Calculated properties

trigonal Ge₃SiC₂ in P3m1, at 3 GPa / rVV10 / lattice constant a: 3.119 Å / lattice constant c: 10.94 Å / density: 4.866 g/cm³ / mean distance to the nearest neighbour: 2.031 Å / shortest distance from Ge to its first shell of neighbours: 1.931 Å / longest distance from Ge to its first shell of neighbours: 2.509 Å
Sc3In2N5 in I4/mmm, +0.75% uniaxial strain along [001] / DFT (PBE) / lattice constant a: 3.237 Å / lattice constant c: 23.33 Å / density: 5.904 g/cm³ / mean distance to the nearest neighbour: 2.261 Å / shortest distance from Sc to its first shell of neighbours: 2.220 Å / longest distance from Sc to its first shell of neighbours: 2.350 Å
orthorhombic Ni₃PtFe₂Mn₂ in Amm2, -0.5% uniaxial strain along [100] / DFT (PBEsol) / lattice constant a: 2.616 Å / lattice constant b: 14.01 Å / lattice constant c: 5.150 Å / density: 10.43 g/cm³ / mean distance to the nearest neighbour: 2.495 Å / shortest distance from Mn to its first shell of neighbours: 2.485 Å
MgAgAs-type NiLuSb / DFT (PBEsol) / lattice constant a: 6.174 Å / density: 10.03 g/cm³ / mean distance to the nearest neighbour: 2.674 Å; vs measured: a = 6.226 Å (295 K, powder X-ray diffraction)
orthorhombic Nb₂TaSrO₆ in Amm2 / DFT (LDA) / lattice constant a: 2.891 Å / lattice constant b: 11.62 Å / lattice constant c: 7.289 Å / density: 7.467 g/cm³ / mean distance to the nearest neighbour: 2.026 Å / shortest distance from O to its first shell of neighbours: 1.917 Å
monoclinic Hf₃NbO₈ in P2/m, +2% uniaxial strain along [010] / DFT (r2SCAN) / lattice constant a: 4.801 Å / lattice constant b: 3.227 Å / lattice constant c: 9.577 Å / density: 8.465 g/cm³ / mean distance to the nearest neighbour: 2.058 Å / shortest distance from Hf to its first shell of neighbours: 2.057 Å
Ta3VO10 in Amm2 / DFT (PBEsol) / lattice constant a: 7.010 Å / lattice constant b: 7.033 Å / lattice constant c: 9.287 Å / density: 5.467 g/cm³ / longest distance from O to its first shell of neighbours: 1.987 Å
monoclinic Ge₂SSe₃ in C2, +1.6% uniaxial strain along [001] / DFT (PBE) / lattice constant a: 11.06 Å / lattice constant b: 6.112 Å / lattice constant c: 6.048 Å / density: 3.958 g/cm³ / mean distance to the nearest neighbour: 2.332 Å / shortest distance from Ge to its first shell of neighbours: 2.266 Å
wurtzite AlSb / DFT (PBE) / lattice constant a: 4.395 Å / lattice constant c: 7.232 Å / density: 4.084 g/cm³ / mean distance to the nearest neighbour: 2.696 Å; vs measured: AlSb (F-43m): density 4.26 g/cm³ (300 K)
hexagonal VTaN₂ in P-6m2 / DFT (PBE) / lattice constant a: 2.869 Å / lattice constant c: 5.545 Å / density: 10.92 g/cm³ / mean distance to the nearest neighbour: 2.136 Å / shortest distance from Ta to its first shell of neighbours: 2.210 Å / longest distance from Ta to its first shell of neighbours: 2.210 Å
AgFeCo4O8 in R3m / PBE+U / lattice constant a: 5.865 Å / lattice constant c: 14.75 Å
Hf4CN3 in Pm-3m, at 7.5 GPa / DFT (PBEsol) / lattice constant a: 4.490 Å / density: 14.09 g/cm³ / mean distance to the nearest neighbour: 2.245 Å / mean distance from the Hf site to its 6 nearest neighbours: 2.245 Å
tetragonal Cd₂Mg₅O₇ in I4/mmm, -1.5% biaxial strain in the (001) plane / DFT (PBE) / lattice constant a: 3.110 Å / lattice constant c: 31.47 Å / density: 5.001 g/cm³ / mean distance to the nearest neighbour: 2.119 Å / shortest distance from Cd to its first shell of neighbours: 2.199 Å / longest distance from Cd to its first shell of neighbours: 2.391 Å
tetragonal GaLaBaO₄ in I4mm, +3% uniaxial strain along [001] / DFT (PBE) / lattice constant a: 3.942 Å / lattice constant c: 13.38 Å / density: 6.545 g/cm³ / shortest distance from O to its first shell of neighbours: 1.968 Å / mean transverse strain: -0.736 %
Cd4Se3S in P-43m / DFT (PBEsol) / lattice constant a: 6.008 Å / density: 5.501 g/cm³ / mean distance to the nearest neighbour: 2.570 Å
orthorhombic MnSeO₄ in Cmcm / DFT (PBEsol) (remark: not the ground state) / lattice constant a: 5.560 Å / lattice constant b: 8.350 Å / lattice constant c: 6.729 Å / density: 4.207 g/cm³ / mean distance to the nearest neighbour: 1.729 Å; vs measured: density 4.175 g/cm³ (α, NiSO4 type, X-ray density)
orthorhombic Sn₂HfSiO₈ in Cmm2 / DFT (PBEsol) / lattice constant a: 6.555 Å / lattice constant b: 6.570 Å / lattice constant c: 6.173 Å / density: 7.145 g/cm³ / mean distance to the nearest neighbour: 1.909 Å / shortest distance from Si to its first shell of neighbours: 1.817 Å
tetragonal SnZrCa₂O₆ in P4/mmm, at 10 GPa / DFT (PBE) / lattice constant a: 4.025 Å / lattice constant c: 7.990 Å / density: 4.953 g/cm³ / mean distance to the nearest neighbour: 2.161 Å / shortest distance from Sn to its first shell of neighbours: 1.975 Å / longest distance from Sn to its first shell of neighbours: 2.012 Å
trigonal MnReYbSb₂ in P3m1, at 2 GPa / DFT (PBE) / lattice constant a: 3.933 Å / lattice constant c: 8.387 Å / density: 9.724 g/cm³ / mean distance to the nearest neighbour: 2.719 Å / shortest distance from Sb to its first shell of neighbours: 2.647 Å / longest distance from Sb to its first shell of neighbours: 2.726 Å
rhombohedral Zn₂HgCdTe₄ in R3m / DFT (PBEsol) / lattice constant a: 4.442 Å / lattice constant c: 43.71 Å / density: 6.364 g/cm³ / mean distance to the nearest neighbour: 2.692 Å / shortest distance from Cd to its first shell of neighbours: 2.775 Å / longest distance from Cd to its first shell of neighbours: 2.804 Å
hexagonal Ge2Sb2Te5 in P-3m1, +2% uniaxial strain along [11-20] / rev-vdW-DF2 / lattice constant a: 4.285 Å / lattice constant c: 17.00 Å / density: 6.234 g/cm³ / mean distance to the nearest neighbour: 3.000 Å / shortest distance from Te to its first shell of neighbours: 2.986 Å / longest distance from Te to its first shell of neighbours: 3.201 Å; vs measured: unstrained Ge2Sb2Te5 (HCP, P-3m1): a = 4.22, c = 17.17 Å; unstrained Ge2Sb2Te5 (trigonal, P-3m1): density 6.35 g/cm³ (single crystal, X-ray density)
tetragonal CoLa₂O₄ in I4/mmm, no spin / DFT (PBE) / lattice constant a: 3.860 Å / lattice constant c: 12.42 Å / density: 7.189 g/cm³ / mean distance to the nearest neighbour: 2.119 Å
hexagonal GaS in P-6m2, +3% biaxial strain in the (0001) plane / PBE+D3(BJ) / lattice constant a: 3.696 Å / lattice constant c: 15.05 Å / density: 3.798 g/cm³ / mean distance to the nearest neighbour: 2.372 Å / shortest distance from Ga to its first shell of neighbours: 2.372 Å / longest distance from Ga to its first shell of neighbours: 2.451 Å; vs measured: unstrained GaS (P63/mmc): density 3.86 g/cm³ (298 K)
ErNbO4 in I-4m2, +1.5% biaxial strain in the (001) plane / DFT (PBEsol) / lattice constant a: 4.053 Å / lattice constant c: 10.61 Å / density: 6.176 g/cm³ / mean distance to the nearest neighbour: 2.012 Å / shortest distance from O to its first shell of neighbours: 1.946 Å / longest distance from O to its first shell of neighbours: 2.146 Å
MgZn5O6 in R3 / DFT (PBEsol) / lattice constant a: 5.616 Å / lattice constant c: 15.63 Å / density: 5.219 g/cm³ / mean distance to the nearest neighbour: 1.971 Å / shortest distance from Mg to its first shell of neighbours: 1.966 Å / longest distance from Mg to its first shell of neighbours: 1.973 Å
tetragonal Cs₂Ge₂Cl₃Br₃ in P-4m2 / DFT (PBEsol) / lattice constant a: 5.346 Å / lattice constant c: 10.70 Å / density: 4.112 g/cm³ / mean distance to the nearest neighbour: 2.873 Å
orthorhombic Ti₂NbSi₆ in C222 / DFT (PBE) / lattice constant a: 4.764 Å / lattice constant b: 8.223 Å / lattice constant c: 6.599 Å / density: 4.588 g/cm³ / mean distance to the nearest neighbour: 2.573 Å / shortest distance from Si to its first shell of neighbours: 2.545 Å
monoclinic Al₄Ni₃ in C2/m / DFT (PBE) / lattice constant a: 11.41 Å / lattice constant b: 3.883 Å / lattice constant c: 4.800 Å / density: 4.657 g/cm³ / mean distance to the nearest neighbour: 2.417 Å / β of the conventional cell: 107.7 °
polar orthorhombic ZrO₂, +3% uniaxial strain along [010] / DFT (PBE) / lattice constant a: 5.279 Å / lattice constant b: 5.256 Å / lattice constant c: 5.092 Å / density: 5.792 g/cm³ / mean distance to the nearest neighbour: 2.099 Å / shortest distance from Zr to its first shell of neighbours: 2.075 Å; vs measured: ZrO2 (Pca21): a = 5.26, b = 5.068, c = 5.077 Å (diffraction, on the paper's own axes); unstrained ZrO2 (baddeleyite, P21/c): density 5.69 g/cm³
orthorhombic MoW₃O₁₂ in Pmm2, +0.8% biaxial strain in the (001) plane / DFT (PBEsol) / lattice constant a: 5.343 Å / lattice constant b: 10.69 Å / lattice constant c: 3.929 Å / density: 6.211 g/cm³ / mean distance to the nearest neighbour: 1.826 Å / shortest distance from W to its first shell of neighbours: 1.758 Å
tetragonal NbTaK₂O₆ in P4/mmm, at 2 GPa / DFT (PBEsol) / lattice constant a: 3.975 Å / lattice constant c: 7.950 Å / density: 5.923 g/cm³ / mean distance to the nearest neighbour: 2.150 Å / shortest distance from K to its first shell of neighbours: 2.804 Å / longest distance from K to its first shell of neighbours: 2.818 Å
monoclinic In₂Ag₂Si in Cm / DFT (PBEsol) / lattice constant a: 9.239 Å / lattice constant b: 4.116 Å / lattice constant c: 6.528 Å / density: 8.044 g/cm³ / mean distance to the nearest neighbour: 2.787 Å / β of the conventional cell: 128.1 °